Calculated properties

We ran DFT-r2SCAN on GdSn3 in Pm-3m (remark: not the ground state) and found that its atomic volume is 26 Å3/atom. In the lab, it shows a volume of 25.46 Å³/atom (diffraction).
When the Ta-Ni compound Ta2Ni3 in P4/nmm is calculated with DFT-r2SCAN, the formation energy from the elements is -0.3 eV atom⁻¹.
We ran PBEsol+SOC on Rb4IrO4 in C2/m and found that its maximum local spin moment is 1.366 μB and its largest orbital moment magnitude on any atom is 0.132 μB.
We ran DFT-r2SCAN on PdGe3P4 in I-42m and found that its atomic volume is 20 Å3/atom.